Task: estimate the LDA result for Mg2Cu (Fm-3m) (on the lattice of Mg2Ni).
Answer: DOS within ~0.2 eV of EF 0.445 states/eV per atom, average Fermi velocity 9.711 10⁵ m/s, polycrystalline shear modulus in the Voigt-Reuss-Hill approximation 11.22 GPa, VRH-averaged elastic modulus E 31.93 GPa, second-order elastic constant C11 112.3 GPa and second-order elastic constant C12 48.40 GPa

Task: estimate the r2SCAN result for orthorhombic RuNiCu₅Al (Pmm2, #25).
Answer: DOS within ~0.2 eV of EF 0.726 states/eV per atom

Q: What does PBEsol give for tetragonal Fe₇Sn (I4/mmm, #139) (-1% uniaxial strain along [001])?
A: The average lateral strain is 0.402 %.

Q: What does r2SCAN give for LaCuSe2 (P63/mmc)?
A: The V/N is 33 Å³ per atom.
As measured, LaCuSe2 (P21/c) has a volume of 23.06 Å³/atom (diffraction).

Q: What does HSE06 give for monoclinic ordered In₄BiAs₀.₅P₁.₅ (Pm, #6)?
A: The formation energy is 0.0 eV atom⁻¹.

Q: What does PET-MAD-S 1.6 (machine-learned potential) give for tetragonal Sc₂Ru₄GaZn (P4/mmm, #123)?
A: The formation energy is -0.4 eV atom⁻¹.

Task: estimate the HSE06 result for monoclinic Sr₂MnWO₆ (P2₁/c, #14) (remark: not the ground state).
Answer: net spin moment 0.5 μB/atom

Task: estimate the r2SCAN result for Ba2TaNbO7 (Amm2) (remark: doubtful).
Answer: hole effective mass (harmonic mean over directions) 1.967 m₀

Task: estimate the TM result for tetragonal Ag₅SbO₄Te (P4/nmm, #129) (remark: doubtful: it includes the strain energy of another functional's geometry).
Answer: formation energy -0.5 eV atom⁻¹

Task: estimate the r2SCAN result for Pd2Pt7AuAg (Cm) (+1% biaxial strain in the (010) plane).
Answer: DOS within ~0.4 eV of EF 1.218 states/eV per atom, energy difference ΔE with respect to the unstrained lattice 1.036 meV atom⁻¹ and mean in-plane normal stress in the tension-positive convention 0.980 GPa

Task: estimate the PET-MAD-S 1.6 (machine-learned potential) result for monoclinic Ge₇Si₅ (Pm, #6).
Answer: K0 74 GPa

Task: estimate the r2SCAN result for IrHgS4 (P2/m).
Answer: mean distance between the mercury site and the 4 closest atoms 2.566 Å

Task: estimate the PBEsol result for trigonal Sc₂Ge₂O₅ (P3̄m1, #164).
Answer: calculated Eg (direct) 0.894 eV

Q: What does HSE06 give for monoclinic C₃H₉Br₂IS (C2/c, #15)?
A: The V/N is 17 Å³ per atom.
In the lab, it shows a volume of 15.46 Å³/atom (293 K, diffraction).

Q: What does rigid-ion Morse (force field) give for orthorhombic ZnSnO₃ (zinc tin trioxide) (Amm2, #38)?
A: The V/N is 17 Å³ per atom.

Task: estimate the evGW@r²SCAN result for rhombohedral ordered AgTa₀.₅Nb₀.₅O₃ (R3, #146).
Answer: calculated E_gap 3.9 eV